First-principles data

Crystal	Space group	Case	experimental value	Theory	Formation energy [eV/atom]
Co$_2$MnVAs$_2$	I$\bar{4}$2d, No. 122	-	-	r²SCAN	-0.38
ordered TiTa$_{0.5}$Nb$_{0.5}$	Cmmm, No. 65	-	-	r²SCAN	0.06
TmNi2B2	C2/c	no spin	-	GGA-PBE	-0.58
PdCl$_3$	C2/m, No. 12	-	-	r²SCAN+rVV10	-0.62
PuCsO$_4$	P4/mbm, No. 127	-	-	r²SCAN	-2.40
Eu4Sb2O	I4/mmm	-	-	r²SCAN+rVV10	-1.84
SnRbS$_2$	R$\bar{3}$m, No. 166	-	-	r²SCAN	-0.79
MnVB$_4$	P6/mmm, No. 191	-	-	r²SCAN	-0.52
Zr8B3	I4/mmm	-	-	r²SCAN	-0.20
GdC$_4$	P2$_1$/c, No. 14	-	-	r²SCAN	-0.16
RuMgLaBaO$_6$	Pc, No. 7	-	-	r²SCAN	-2.65
SrMn2SiP	P4/mmm	-	-	r²SCAN	-0.70
Mg2TiO4	P4122	-	Mg2TiO4 (Fd-3m): formation enthalpy -2164 kJ/mol (298 K)	PBE0	-3.03
AgYCaS$_3$	C2/m, No. 12	-	-	r²SCAN+rVV10	-1.86
simple cubic P	-	-	P (red): formation enthalpy -18.4 kJ/mol (298 K, relative to white phosphorus)	GGA-PBE	0.09
Ta$_5$O$_7$	I$\bar{4}$m2, No. 119	-	-	r²SCAN	-2.46
WNa$_3$KO$_5$	C2/m, No. 12	-	-	GGA-PBE	-1.99
SbOF	Pnma, No. 62	-	-	r²SCAN	-1.89
ordered Si$_4$Sb$_{0.5}$As$_{0.5}$	R3m, No. 160	-	-	r²SCAN+rVV10	0.03
Cr$_3$FeS$_6$	P$\bar{1}$, No. 2	-	-	r²SCAN	-0.88
Au$_2$PtI$_4$	I4/m, No. 87	-	-	r²SCAN+D4	0.00
Sn$_5$Mn$_3$Li$_6$O$_{16}$	P1, No. 1	-	-	r²SCAN+U	-2.04
MnCoNa$_2$O$_4$	Imma, No. 74	-	-	r²SCAN	-1.74
WLi$_2$O$_4$	P2/c, No. 13	-	WLi2O4 (R-3): formation enthalpy -1603 kJ/mol	HSE	-2.19
ordered VBr$_{0.5}$Cl$_{1.5}$	Pmmn, No. 59	-	-	r²SCAN+rVV10	-1.58
Ag$_5$Tl$_3$Te$_4$	R3m, No. 160	-	-	GGA-PBE	-0.13
SnAu$_2$K$_2$S$_4$	P$\bar{1}$, No. 2	-	-	r²SCAN+rVV10	-0.78
Cs2ZrMo3O12	R32	-	-	r²SCAN	-2.48
Mn$_2$AcAs$_2$	I4/mmm, No. 139	-	-	r²SCAN	-0.94
SnLuLi	P6$_3$mc, No. 186	-	-	r²SCAN	-0.67
RhAsO4	I41md	-	-	r²SCAN	-1.11
AuRbCl$_4$	C2/c, No. 15	-	formation enthalpy -614 kJ/mol, or -1.06 eV/atom (isoperibol solution calorimetry)	r²SCAN	-1.14